[r²SCAN+rVV10] MoCoBr3Cl2 [P-1, triclinic]: volume = 25.4 Å³/atom
[r²SCAN+rVV10] K2LiCoCl6 [Fm-3m]: mass per unit volume = 2.73 g/cm3, crystal binding energy relative to isolated atoms = 3.34 eV atom⁻¹
[r2SCAN meta-GGA] SnMg2Li [Fm-3m, cubic]: volume = 21.4 Å³/atom
[r2SCAN meta-GGA] Zr2Mg3N3 [I4/mmm, tetragonal]: theoretical Eg = 0.00 eV
[r2SCAN meta-GGA] cubic double perovskite barium magnesium rhenium oxide: energy cost of O2 loss = 6.74 eV per molecule, first-step weight loss due to O2 release = 8.3 %
[GGA-PBE] Sn2Cr [C2/c, monoclinic]: theoretical Eg = 0.00 eV
[r2SCAN meta-GGA] Nb4RuN3H2 [P-6m2, hexagonal]: bulk elastic modulus = 302 GPa
[r²SCAN+rVV10] Ag2BaTe2 [Pnma, orthorhombic]: volume = 29.7 Å³/atom
[HSE06 hybrid DFT] lead zinc tungstate [R-3, rhombohedral]: theoretical Eg = 3.46 eV
[GGA-PBE] Cu2CaO3 [Pmmn, orthorhombic]: ΔEf = -1.35 eV atom⁻¹
[PBE0] zirconium tetrafluoride [I4/mmm, tetragonal]: theoretical smallest valence-to-conduction band separation at the same k-point = 7.74 eV, mass per unit volume = 3.93 g/cm3 [expt.: ZrF4 (monoclinic, C2/c): density 4.6 g/cm³ (single crystal)]
[DD-r²SCANH with spin-orbit coupling] rock-salt CaSe [Fm-3m]: theoretical Eg = 3.48 eV [expt.: band gap 3.85 eV]
[r2SCAN meta-GGA] Ni4WP2 [P42/mnm, tetragonal]: magnetic moment per atom = 0.00 μ_B/atom
[GGA-PBE] FGaT [P63/mmc, hexagonal]: largest atomic magnetic moment = 2.33 Bohr magnetons, saturation magnetisation μ_0M_s = 0.56 T, magnitude of the spin polarisation of the Fermi-level density of states = 46 %, FM stabilisation energy against the most favourable competing order = 1 meV per magnetic atom [expt.: ordered moment 1.68 μB (hexagonal layered van der Waals, for Fe, 3 K, vibrating sample magnetometry), saturation moment per atom 0.8039 μB (hexagonal layered, 2 K, SQUID magnetometry)]
[r2SCAN meta-GGA] Tc2ScAs [Cmcm, orthorhombic]: volume = 15.9 Å³/atom
[GGA-PBE] PtGeSe [Pca21, orthorhombic]: magnetic moment per atom = 0.00 μ_B/atom
[r2SCAN meta-GGA] CrSrO2 [Amm2, orthorhombic]: volume = 14.2 Å³/atom
[r²SCAN+rVV10] Zn4RbAs3 [P4/mmm, tetragonal]: mass per unit volume = 5.42 g/cm3, energy above the convex hull of competing phases = -18 meV atom⁻¹, crystal binding energy relative to isolated atoms = 2.48 eV atom⁻¹
[GGA-PBE] Ca3Ni4Si8 [I4/mmm]: ΔEf = -0.46 eV atom⁻¹
[r2SCAN meta-GGA] CaIn2Te4 [I-4]: volume = 39.7 Å³/atom
[r²SCAN+rVV10] RuCsTeO6 [Imma, orthorhombic]: largest atomic magnetic moment = 1.36 Bohr magnetons, saturation magnetisation μ_0M_s = 0.00 T, FM stabilisation energy against the most favourable competing order = -82 meV per magnetic atom
[r²SCAN+rVV10] TlFeSbCl6 [P-1]: theoretical Eg = 0.57 eV
[GGA-PBE] ST12 silicon: magnetic moment per atom = 0.00 μ_B/atom
[GGA-PBE] Ir3Gd4 [I-43d, cubic]: magnetic moment per atom = 0.00 μ_B/atom
[GGA-PBE] W2TaBP2 [Amm2, orthorhombic]: volume = 13.6 Å³/atom
[r²SCANh] NbTaO2N2 [P21, monoclinic]: magnetic moment per atom = 0.00 μ_B/atom
[r2SCAN meta-GGA] Tc2AgLaO6 [Pmma, orthorhombic]: magnetic moment per atom = 0.00 μ_B/atom
[r2SCAN meta-GGA] La2CdAl3 [Pmm2]: volume = 24.9 Å³/atom
[GGA-PBE] Al4Li9 [C2/m, monoclinic]: ΔEf = -0.16 eV atom⁻¹
[r²SCAN+U+rVV10] BaNi3V2O8(OH)2 [R-3m] (remark: the magnetic order is undecided): largest atomic magnetic moment = 1.66 Bohr magnetons, saturation magnetisation μ_0M_s = 0.11 T, FM stabilisation energy against the most favourable competing order = 0.0 meV per magnetic atom
[r2SCAN meta-GGA] Mn3Cs4F13 [P4/mmm, tetragonal]: largest atomic magnetic moment = 3.28 Bohr magnetons, saturation magnetisation μ_0M_s = 0.40 T, FM stabilisation energy against the most favourable competing order = 0.0 meV per magnetic atom
[PBEsol, at 300 K with vibrations] TiHfB4 [P6/mmm, hexagonal]: atomic volume at room temperature with phonon contributions (PBEsol) = 9.15 Å³/atom